Simulation summary

[r²SCANh] GaN2Sc [R-3m]: calculated electronic band gap = 2.59 eV
[PET-MAD-S 1.6 (machine-learned potential)] SbGa2AlN4 [P-42m]: E_form = -0.28 eV atom⁻¹
[CHGNet 0.3.0 (machine-learned potential)] SnGeSi2O8 [Immm], +1% uniaxial strain along [100]: E_strained − E_unstrained = 1.156 meV/atom, stress along the uniaxial loading direction (positive for tension) = 3.875 GPa
[r²SCAN+rVV10] O6PbRu2Sr [Pmma], Pmma-ordered, unlike-pair fraction 33% (remark: doubtful: it includes the strain energy of another functional's geometry): relative energy E_rel (reference: Imm2 ordering) = 2.088 meV/atom
[CHGNet 0.3.0 (machine-learned potential)] wolframite InNbO4: cell volume per atom = 12.7 Å³ per atom; vs expt.: volume = 11.96 Å³/atom (diffraction)
[HSE06@PBE] Ga2SSe [P-6m2], (0001) biaxial strain, ε = -0.5%: calculated min. direct gap = 1.959 eV
[PBE] Se2W, atomically thin sheet, biaxial strain ε∥ = +2%: ionisation energy = 5.15 eV
[r2SCAN] InLa2 [P63/mmc], under biaxial strain of +3% in the (0001) plane, other dimensions fixed: D(E) averaged from about 0.2 eV below to about 0.2 eV above EF = 1.440 states/eV per atom, E_strained − E_unstrained = 18.59 meV/atom, ⟨σ∥⟩ (tension positive) = 2.825 GPa
[PET-OMat-S (machine-learned potential)] CHf [P63mc]: cell volume per atom = 15.3 Å³ per atom
[PBEsol] CrRu2Si [Fm-3m] (remark: not the ground state): lowest zone-center optical phonon frequency (negative if imaginary) = 251.8 cm^-1
[PBE] Ti5Al2C3 [R-3m]: lattice parameter along the a axis = 3.075 angstrom, c-axis lattice parameter = 48.57 angstrom, density = 4.125 g cm⁻³, average nearest-neighbor distance = 2.262 angstrom, d_min(C–first shell) = 2.075 angstrom, longest C bond length in the first coordination shell = 2.197 angstrom; vs expt.: a = 3.064, c = 48.23 Å (powder, X-ray diffraction)
[PET-OMat-S (machine-learned potential)] C5Si4V [P3m1] (remark: without LO-TO splitting): maximum zone-center phonon frequency (no LO-TO splitting) = 859 cm^-1
[PET-OMat-S (machine-learned potential)] Al2GaN4Sc [R-3m]: E_form = -1.08 eV atom⁻¹
[PBEsol] thortveitite (O7Sc2Si2) (remark: doubtful): hole effective mass (harmonic mean over directions) = 3.147 m0
[PBEsol] AlCoGaPd [P4mm], at p = 8 GPa: lattice parameter along the a axis = 2.839 angstrom, c-axis lattice parameter = 6.096 angstrom, density = 8.857 g cm⁻³, average nearest-neighbor distance = 2.473 angstrom, d_min(Ga–first shell) = 2.431 angstrom, longest Ga bond length in the first coordination shell = 2.839 angstrom
[PBE] LaLiO8W2 [I-4], (001) biaxial strain, ε = -1%: calculated electronic band gap = 4.00 eV